First-principles data

Sn<sub>2</sub>ZrS<sub>6</sub> (C2/m, monoclinic), isolated sheet, 1-layer by r2SCAN+D3(BJ) → electron affinity (EA) 5.61 eV
In2AlGaTe4 (P3m1, trigonal) by GW (G₀W₀@PBE) → calculated bandgap energy 0.86 eV
3R-WS<sub>2</sub> (R3m, rhombohedral), phosphorus-for-sulfur substitution (site 1 of 2), 1 in every 24 substituted by GFN1-xTB (tight binding) (remark: doubtful: it relaxed to a cell whose proportions differ from the given one's by over 8%) → calculated largest spacing between adjacent energy levels near the Fermi level 1.504 eV, calculated highest occupied to lowest unoccupied eigenvalue gap 0.000 eV [lab value: undoped WS2 (3R, R3m): optical gap = 2.07 eV]
ZrCoBi (F-43m), (110) surface, 8.8 Å film by GGA-PBE → valence band maximum below the vacuum level 4.01 eV
M'-YTaO4 (P2/c), (010) surface, 10.8 Å film by HSE06@PBE → calculated smallest valence-to-conduction band gap at the same k-point 6.168 eV [lab value: bulk YTaO4 (C2/c): band gap = 5.0 eV (transmittance)]
rock-salt HfN(001) surface (Fm-3m, cubic), 20.4 Å thick by GGA-PBEsol → work function φ 2.36 eV [lab value: HfN (Fm-3m): work function = 3.7 eV]
CrTi<sub>3</sub>Cu<sub>2</sub>S<sub>8</sub> (R-3m, rhombohedral) by GGA-PBEsol → calculated bandgap energy 0.00 eV
rutile SnO<sub>2</sub>(100) surface, 7.2 Å thick by RPBE+D3 → surface energy per unit area 1.23 J/m²
ordered In<sub>1.5</sub>Al<sub>0.5</sub>O<sub>3</sub> (R3, rhombohedral), neutral aluminum on the indium site (site 1 of 3), 40-atom host supercell by GGA-PBE → average outward displacement of the defect's nearest neighbors -0.178 Å, maximum displacement of a host atom from its unrelaxed position 0.250 Å
NiPtGe<sub>2</sub>(010) surface (P2<sub>1</sub>/c, monoclinic), 5.9 Å thick by PET-OMat-S (machine-learned potential) → surface energy per unit area 0.85 J/m²
InGaS2 (R3m), sheet, 1 layer by LDA (remark: doubtful) → valence band maximum below the vacuum level 6.25 eV
WSSe (R3m) by WC → m<sub>h</sub>* (harmonic average over directions) 0.683 mₑ
ordered YbSe<sub>0.5</sub>S<sub>0.5</sub> (P4/mmm, tetragonal) by GGA-PBE → largest normal-mode wavenumber at the simulation cell's Brillouin-zone center 203.7 1/cm
WSeTe, neutral vacancy on the tungsten sublattice in a sheet, 36-atom host supercell by revPBE (remark: doubtful) → work function φ 4.76 eV
AlInCu<sub>2</sub>O<sub>4</sub>(010) surface (C2/m, monoclinic), 4.6 Å thick by WC → valence band maximum below the vacuum level 4.92 eV
RuCuAl4 (R-3m), (11-20) surface, 4.1 Å film by revPBE (remark: doubtful: it includes the strain energy of another functional's geometry) → surface energy per unit area 1.35 J/m²
rock-salt CsCl(001) surface, 3.4 Å thick by PBEsol+D3(BJ) → surface energy per unit area 0.20 J/m²
MoSe<sub>2</sub>, niobium-for-molybdenum substitution in a sheet, 14.3% Nb doping by GGA-PBE (remark: doubtful: the moment doesn't fit the electron count, so bands are partly filled on this k-mesh) → total magnetic moment per cell 0.548 μB, maximum spin magnetic moment on a single atom 0.086 μB
BiSb<sub>3</sub>Se<sub>3</sub>Te<sub>3</sub> (P1, triclinic), cadmium-for-antimony substitution (next to 2 Se and 4 Te), 1 in every 9 substituted by PBE+D3(BJ) (remark: doubtful) → energy of substitution -0.19 eV
ordered Mg<sub>0.4</sub>Cd<sub>0.6</sub>Te (Cm, monoclinic) by rSCAN → calculated largest spacing between adjacent energy levels near the Fermi level 1.681 eV, calculated highest occupied to lowest unoccupied eigenvalue gap 1.681 eV [lab value: Mg0.4Cd0.6Te (alloy, F-43m): band gap = 2.35 eV (film, 5 K)]
CrAs, (010) thin film, ~7 Å thick, outermost As replaced by P by LDA → net magnetization 1.19 Bohr magnetons per atom
Si<sub>2</sub>CGe (R3m, rhombohedral), neutral germanium on the carbon site, 28-site supercell, all Δμ = 0 relative to the elemental phases by LDA (remark: doubtful) → ΔE<sub>f</sub> -0.08 eV
ZnPbNP (P3m1), (11-20) surface, 7.5 Å film by PBE+D3(BJ) → average DOS within approximately ±0.2 eV of the Fermi level 0.169 states/eV per atom
rhombohedral Sb<sub>2</sub>Se<sub>3</sub>, isolated sheet, 3-layer stack by LDA → calculated bandgap energy 0.20 eV [lab value: bulk Sb2Se3 (orthorhombic, Pnma): band gap = 1.2 eV]